TiSiC2 in P3m1, (11-20) surface, 8.1 Å film by HSEsol → E<sub>vac</sub> − E<sub>CBM</sub> 3.03 eV
orthorhombic Sr<sub>2</sub>SbVO<sub>6</sub> in Amm2 by PBEsol → volume per atom 15.3 Å3/atom
tellurium monoiodide (TeI), Cl at the I position (2-fold site) in a sheet, 1 out of 16 by PBE+D3(BJ) → length of lattice vector a 8.023 Å, b lattice parameter 9.828 Å, vertical distance between the top and bottom atoms 4.783 Å, average distance from the impurity site to the 2 nearest atoms 2.894 Å, per-atom area change ΔA/A<sub>0</sub> -0.750 %
ZnIn2Se4 in I-4, Ga substituting for Zn, under +0.75% of biaxial strain in the (001) plane, 1 in 5 by PBEsol → length of lattice vector a 5.718 Å, lattice parameter c 11.50 Å, average distance from the impurity site to the 4 nearest atoms 2.458 Å, lattice volume change on a per-atom basis 0.809 %
A15 niobium-germanium, As at the Ge position, 1 out of 8 by MACE-MPA-0 (machine-learned potential) → substitution energy -0.25 eV
Ga3PAs2 in Imm2, (010) surface, 18.0 Å film by r2SCAN (remark: doubtful: it includes the strain energy of another functional's geometry) → γ<sub>surf</sub> 0.73 J/m²
beta-gallium oxide(100) surface, d<sub>slab</sub> = 11.9 Å by HSE06@PBE → calculated electronic band gap 3.99 eV [observed: bulk Ga2O3 (β, C2/m): optical gap 4.7 eV (single crystal, (100) face, UV transmission)]
trigonal BaSi2 in P-3m1, (11-20) surface, 4.0 Å film by PBEsol → γ<sub>surf</sub> 0.71 J/m²
monoclinic cesium hafnium sulfide Cs<sub>2</sub>HfS<sub>3</sub>(010) surface in P2<sub>1</sub>/m, d<sub>slab</sub> = 3.9 Å by PBEsol → E<sub>vac</sub> − E<sub>CBM</sub> 2.18 eV
orthorhombic ordered Si<sub>0.5</sub>Ge<sub>0.5</sub> in Amm2 by PBE → ΔH<sub>f</sub> 0.02 eV atom⁻¹
InGaAl2P4 in Cm, (010) surface, 5.9 Å film by LAK → E<sub>vac</sub> − E<sub>CBM</sub> 4.86 eV
cubic tin lead selenide Sn<sub>3</sub>PbSe<sub>4</sub> in Pm-3m by PBEsol (remark: doubtful: it includes the strain energy of another functional's geometry) → mixing energy relative to PbSe and SnSe in the Fm-3m structure 6.043 meV/atom
In3PAsSb in Cm, (010) surface, 6.5 Å film by PW91 (remark: doubtful: it includes the strain energy of another functional's geometry) → γ<sub>surf</sub> 0.47 J/m²
trigonal intermetallic Cu<sub>3</sub>ZrZn<sub>2</sub> in P-3m1 by PBEsol → volume per atom 14.1 Å3/atom
monoclinic iron phosphorus trisulfide (FePS<sub>3</sub>) in C2/m, 2D sheet, 1 monolayer by rev-vdW-DF2 → cleavage energy 0.32 J/m²
rhombohedral sodium bismuth sulfide (NaBiS<sub>2</sub>) in R-3m, (11-20)-oriented surface, d<sub>slab</sub> = 6.0 Å by PET-OMat-S (machine-learned potential) → γ<sub>surf</sub> 0.62 J/m²
monoclinic ordered Mg<sub>0.8</sub>Zn<sub>0.2</sub>O in C2/m, Cu at the Mg position (site 2 of 2), 1 out of 20 by PBEsol → length of lattice vector a 9.891 Å, b lattice parameter 2.978 Å, lattice parameter c 7.316 Å, average distance from the impurity site to the 6 nearest atoms 2.126 Å, lattice volume change on a per-atom basis 0.050 %
rhombohedral ordered AlP<sub>0.5</sub>As<sub>0.5</sub>(11-20) surface in R3m, d<sub>slab</sub> = 7.9 Å by LAK → ionization potential (IP) 5.92 eV
wolframite InTaO4 in P2/c, neutral In-on-Ta antisite, 24-atom cell, from the pure elements by PBEsol → formation energy 9.24 eV
rhombohedral vanadium(III) fluoride (VF<sub>3</sub>) in R-3c by r2SCAN → ΔH<sub>f</sub> -3.29 eV atom⁻¹ [observed: formation enthalpy -1263 kJ/mol (quoted experimental enthalpy)]
rhombohedral ordered Sn<sub>0.125</sub>Ge<sub>0.875</sub> in R3m, Sb at the Ge position (site 6 of 7), 1 out of 28 by r2SCAN (remark: doubtful) → DOS within ~0.4 eV of E<sub>F</sub> 0.115 states/eV per atom
Ga2NP in Pmn21, (100) surface, 3.5 Å film by PBEsol → average nearest-neighbor distance ⟨d<sub>NN</sub>⟩ 1.949 Å, separation of the film's two opposite outermost atomic planes 2.733 Å, minimum nearest-neighbour distance 1.837 Å
CuAl3 in R-3m, (010) surface, 4.2 Å film by PBEsol → electron work function 4.53 eV
ordered InBr<sub>0.25</sub>Cl<sub>0.75</sub>, 2D sheet by rSCAN → E<sub>vac</sub> − E<sub>CBM</sub> 2.51 eV
trigonal indium aluminum arsenide InAl<sub>2</sub>As<sub>3</sub> in P3m1, Si at the Al position (site 2 of 2), 1 out of 8 by PBEsol → length of lattice vector a 4.122 Å, lattice parameter c 10.01 Å, average distance from the impurity site to the 4 nearest atoms 2.444 Å, lattice volume change on a per-atom basis -0.217 %
monoclinic Li2ZrO3 in C2/c by PBE → minimum nearest-neighbour distance 2.057 Å
monoclinic intermetallic Zr<sub>4</sub>AgCu(100) surface in C2/m, d<sub>slab</sub> = 17.1 Å by r2SCAN → electron work function 3.80 eV
L12 Pt<sub>3</sub>Fe(111) surface, d<sub>slab</sub> = 4.5 Å by vdW-DF-cx (remark: not the ground state) → electron work function 5.54 eV
orthorhombic manganese phosphide (MnP) in Pnma, (100)-oriented surface, d<sub>slab</sub> = 7.7 Å by PBEsol → DOS within ~0.2 eV of E<sub>F</sub> 0.845 states/eV per atom, spin polarization near E<sub>F</sub> -7.59 %, maximum local spin moment 2.106 Bohr magnetons
orthorhombic ordered Ta<sub>0.5</sub>Nb<sub>0.5</sub>N in Pmm2 by PBEsol (remark: doubtful: the average over energy may be far from the value at the Fermi level itself, and can even change the other way) → DOS within ~0.4 eV of E<sub>F</sub> 0.092 states/eV per atom
TaNbSb2 in Imm2, (010) surface, 5.6 Å film by PBE → electron work function 4.15 eV
silver (Ag), slab cut parallel to the (001) plane, t ≈ 12 Å, outermost Ag atoms replaced with Pt by PBE → DOS within ~0.2 eV of E<sub>F</sub> 0.616 states/eV per atom